Calculations on L10 FeNi (+1% biaxial strain in the (001) plane) with GGA-PBEsol yield a magnetic moment per atom of 1.62 Bohr magnetons per atom. As measured, unstrained FeNi (alloy, Fm-3m) has a saturation moment per atom of 1.64 μB (magnetic induction).

With GGA-PBE, we obtain for Li2TaNbO6 (R-3, rhombohedral) (at 2 GPa) a ΔV/V_0 of -1.358 %.

With vdW-DF-C09, we obtain for AgCuIn4 (I422) a bulk modulus K of 70 GPa.

With GGA-PBE, we obtain for a sheet of CuF2 (+2.4% biaxial strain in its plane) a magnetic moment per atom of 0.33 Bohr magnetons per atom.

Calculations on cubic diamond (C) (+1% biaxial strain in the (001) plane) with PBEsol+D3(BJ) yield a volume of 5.7 Å^3/atom. Experiment gives unstrained C (Fd-3m) a volume of 5.67 Å³/atom (323 K, diffraction).

With HSE06@PBE, we obtain for Ba2ZnBi2 (Ibam, orthorhombic) (-1.5% biaxial strain in the (010) plane) (remark: doubtful: the step to a band edge, which was taken from another method's bands, may not hold here) a theoretical lowest direct band-gap energy E_dir of 0.731 eV.

With GGA-PBEsol, we obtain for MAX-phase Mo2GaC (-2.4% uniaxial strain along [1-100], other dimensions held) a theoretical bandgap energy of 0.00 eV. When unstrained Mo2GaC (MAX phase, P63/mmc) is measured, the band gap is 0 eV (a metal, no gap).

With PET-OMAD-S (machine-learned potential), we obtain for NaLaSn2O6 (P4/mmm, tetragonal) (at 12 GPa) a bulk modulus K of 207 GPa.

With PET-OMAD-S (machine-learned potential), we obtain for PtH4 (I4_1md, tetragonal) (+2% biaxial strain in the (001) plane, other dimensions held) an energy relative to the unstrained structure of 2.314 meV/atom and a mean in-plane stress σ_∥ (positive = tensile) of 2.215 GPa.

Calculations on MgAu2PbSn2 (R3m, rhombohedral) with r²SCAN yield a volume of 24.7 Å^3/atom.

Calculations on a sheet of WSe2 with LAK yield an electron affinity (EA) of 3.32 eV.

With vdW-DF-C09, we obtain for Hf4Zr4C3N5 (Cm, monoclinic) (+5.4% shear strain between [100] and [010]) a DOS within ~0.4 eV of E_F of 0.259 states/eV per atom, an energy relative to the unstrained structure of 23.55 meV/atom and a stress in shear of 11.62 GPa.

With GGA-PBEsol, we obtain for wurtzite GaP (-0.8% biaxial strain in the (10-10) plane) a theoretical bandgap energy of 1.19 eV. In the lab, GaP (P63mc) shows a band gap of 2.19 eV (nanostructure, film, 10 K, photoluminescence excitation).

With PBE+D3(BJ), we obtain for TaW2ReSe8 (P-6m2, hexagonal) an E_f of -0.50 eV atom⁻¹.

Calculations on a sheet of Sb3InSe2Te4 with GGA-PBE (remark: doubtful) yield a m_e* of 0.13 m0.

With r²SCAN, we obtain for Na4H3F (P4/mmm, tetragonal) (+1.5% shear strain between [110] and [001]) a theoretical bandgap energy of 4.64 eV.

Calculations on VSi (Amm2, orthorhombic) (+1% uniaxial strain along [001]) with GGA-PBE yield a longest Si–X distance (X = first-shell neighbor) of 2.968 Å.

With r²SCAN, we obtain for monoclinic HfO2 (P21/c) (-2.25% biaxial strain in the (001) plane, other dimensions held) a nearest-neighbor distance averaged over all atoms of 2.033 Å, a minimum distance from O to its nearest neighbors of 2.003 Å and a longest O–X distance (X = first-shell neighbor) of 2.212 Å.

With GGA-PBEsol, we obtain for Co2Ni2SiGe (P-6m2, hexagonal) a DOS within ~0.2 eV of E_F of 0.685 states/eV per atom, a DOS spin polarization near E_F of -12.60 % and a largest atomic spin magnetic moment of 0.246 μB.

Calculations on SnIn2SiO6 (I4/m, tetragonal) with LDA yield a DOS within ~0.2 eV of E_F of 0.286 states/eV per atom.

Calculations on antiperovskite La3InC with PET-MAD-S 1.6 (machine-learned potential) yield a bulk modulus K of 70 GPa.

Calculations on TiO2 (P4_2/nmc, tetragonal) with GW (G0W0 from PBE) yield a theoretical bandgap energy of 3.78 eV. As measured, TiO2 (phase not stated) has a band gap of 3.03 eV (0 K).

Calculations on rokühnite (H4FeO2Cl2) with GGA-PBE yield a cell length a of 8.173 Å, a unit-cell parameter b of 8.411 Å, a c lattice constant of 3.732 Å, a mass per unit volume of 2.201 g/cm3, a nearest-neighbor distance averaged over all atoms of 1.372 Å and a conventional-cell β of 106.8 °. In the lab, H4FeO2Cl2 (C2/m) shows a = 7.352, b = 8.561, c = 3.637 Å (298 K, X-ray powder diffraction, on the paper's own axes) and a density of 2.358 g/cm³.

With vdW-DF, we obtain for Ga2ScBN4 (Pm, monoclinic) (on the lattice of Ga2AlBN4) (remark: doubtful) a directional harmonic mean hole mass ⟨1/m_h*⟩⁻¹ of 2.829 m0.